Simulation summary

Compound	Symmetry	System	Theory	Remark	Result	expt.
TaMo3S6Te2	P-6m2	neutral Te vacancy, 36-atom cell	PBE+D3(BJ)	-	mean outward NN displacement Δr around the defect -0.066 Å; maximum host-atom displacement 0.084 Å	-
Hg₂O₄Si	Fddd	2D sheet, 1 layer thick	HSE06@PBE	-	calculated VBM–CBM gap 4.49 eV	-
AlCoNiTi(1 1 0) slab	P4mm	4.1-Å-thick slab	DFT-r2SCAN	-	workfunction 4.58 eV	-
HfOS₃Sn	Cm	-	DFT-PBE	-	heat of formation -1.21 eV/atom	-
TaWSe4	P-6m2	P substituting for Se (next to 3 Ta), 1 in 16	rev-vdW-DF2	-	near-Fermi-level density of states (DOS, window half-width ≈ 0.4 eV) 0.379 states/eV per atom	-
Fe₂Ta	Fd3̄m	neutral Ta-on-Fe antisite, Fe-rich limit, 24-atom supercell	PET-OMat-S (machine-learned potential)	-	formation energy E_f 1.62 eV	-
GeSiZr(0 1 0) slab	Fdd2	4.6-Å-thick slab	DFT-PBEsol	-	near-Fermi-level density of states (DOS, window half-width ≈ 0.2 eV) 0.731 states/eV per atom	-
Cl₆CrV	-	2D sheet	DFT-PBE	-	largest atomic spin magnetic moment 2.744 μ_B	-
wurtzite lithium bromide	-	neutral Br self-interstitial, supercell size: 36 atoms	DFT-r2SCAN	-	net spin magnetic moment per cell 1 μ_B; largest atomic spin magnetic moment 0.350 μ_B	-
Cd₂MgS₂Se(112̄0) slab	P3m1	6.3-Å-thick slab	HSE06@PBE	-	EA 3.73 eV	-
aluminum (Al)	-	(0 0 1)-oriented surface, 10.1-Å-thick slab	DFT (LDA)	-	surface energy γ 1.12 J m⁻²	Al (Fm-3m): mean surface energy = 0.98 J/m² (crystal-vapor)
chalcopyrite magnesium silicon nitride	I4̄2d	neutral N self-interstitial, 32-atom host supercell, chemical potentials taken from the elemental phases	rSCAN	doubtful: it includes the strain energy of another functional's geometry	formation energy E_f 4.21 eV	-
Au3Cu5Sn8	P2/m	-	DFT-r2SCAN	-	near-Fermi-level density of states (DOS, window half-width ≈ 0.4 eV) 0.329 states/eV per atom	-
GaP	P3m1	Te substituting for P, 1 in 18	DFT-PBE	-	calculated largest eigenvalue gap in the neighborhood of the Fermi level 1.081 eV; calculated E_LUMO − E_HOMO 0.000 eV	undoped GaP (zinc-blende, F-43m): band gap = 2.3 eV (indirect)
Zn3PbSn2P6	P-4m2	-	DFT-PBE	-	cell length a 4.076 Å; c-axis length 17.09 Å	-
ordered MnP₀.₅As₀.₅(0 1 0) slab	Pmc2₁	5.9-Å-thick slab	AM05	doubtful: it includes the strain energy of another functional's geometry	surface energy γ 2.31 J m⁻²	-
ordered Hf₀.₅Zr₀.₅As	P6̄m2	Sn dopant on an As site (next to 6 Zr), 1 out of 16	MACE-MPA-0 (machine-learned potential)	-	substitution energy 1.41 eV	-
NbP₂V(0 1 0) slab	Imm2	4.9-Å-thick slab	DFT-PBE	-	mean nearest-neighbor separation 2.391 Å; slab thickness between the outermost nuclei 3.299 Å; separation of the closest pair of atoms 2.331 Å	-
Fe₄Ni	C2/m	-	DFT-PBEsol	-	net magnetic moment μ 2.01 μB per atom	Fe0.8Ni0.2 (alloy): saturation moment per atom = 2.22 μB
Ge₂Hf₂NiPt	R3m	-	DFT-PBEsol	-	single-crystal elastic constant C13 100.7 GPa; single-crystal elastic constant C33 273.6 GPa; single-crystal elastic constant C44 71.53 GPa; Poisson's ratio (Voigt–Reuss–Hill average) 0.297; longitudinal acoustic velocity (polycrystalline average) 4.644 km s⁻¹; polycrystalline transverse sound velocity 2.495 km s⁻¹	-
CdI2-type magnesium iodide	-	2D sheet, 2-layer slab	r²SCAN+D3(BJ)	-	mean nearest-neighbor separation 2.920 Å; separation of the outermost nuclei along the surface normal 10.24 Å; mean interlayer d-spacing 6.903 Å	-
CCsNO(1 0 0) slab	Pnma	11.7-Å-thick slab	DFT-PBEsol	-	mean nearest-neighbor separation 1.669 Å; slab thickness between the outermost nuclei 10.90 Å; separation of the closest pair of atoms 1.199 Å	-
Co₃Mn₂Ni₃	P4̄m2	Cu dopant on a Ni site (next to 4 Co, 4 Mn and 4 Ni), 8.33% Cu-doped	DFT-PBE	-	cell length a 3.579 Å; c-axis length 6.977 Å; doped-site bond distance d_avg, averaged over the 12 nearest neighbours 2.532 Å; per-atom volume change ΔV/V_0 0.759 %	-
CaF₂HfO₂(112̄0) slab	R3m	3.7-Å-thick slab	HSE06@PBE	-	calculated VBM–CBM gap 6.20 eV	-
wurtzite zinc telluride(101̄0) slab	-	7.4-Å-thick slab	MACE-MPA-0+D3(BJ) (machine-learned potential)	-	surface energy γ 0.37 J m⁻²	ZnTe (F-43m): surface energy = 0.56 J/m² ((110) face, fracture energy, fracture experiments)
YNiSb	F-43m	-	PBE+U	-	calculated VBM–CBM gap 0.00 eV	-
ordered W₀.₇₅Mo₀.₂₅Te₂	Pmm2	neutral Mo-on-W antisite (site 2 of 3), supercell size: 24 atoms	DFT (LDA)	-	calculated largest eigenvalue gap in the neighborhood of the Fermi level 0.770 eV; calculated E_LUMO − E_HOMO 0.770 eV	-
Mn₂Na₁₄O₉	P3̄	-	DFT-r2SCAN	-	cell length a 6.607 Å; c-axis length 9.267 Å	a = 6.669, c = 9.353 Å (diffraction)
α-quartz silica(0001) slab	P3₂21	9.1-Å-thick slab	DFT-PBE	-	ionization energy 8.34 eV	SiO2 (amorphous): ionisation energy = 9.4 eV
Ag₃Pd(112̄0) slab	P6̄m2	8.4-Å-thick slab	DFT-r2SCAN	-	workfunction 4.26 eV	-
B₄CrFe	P6̄m2	neutral Cr-on-Fe antisite, supercell size: 24 atoms	DFT-PBE	doubtful: the k-mesh, or the interpolation on it, may be too coarse	spin polarization ratio near the Fermi energy 1.85 %; net spin magnetic moment per cell 1.184 μ_B; largest atomic spin magnetic moment 0.286 μ_B	-
InLi₃	Fm3̄m	-	DFT-r2SCAN	doubtful: it includes the strain energy of another functional's geometry	heat of formation -0.30 eV/atom	-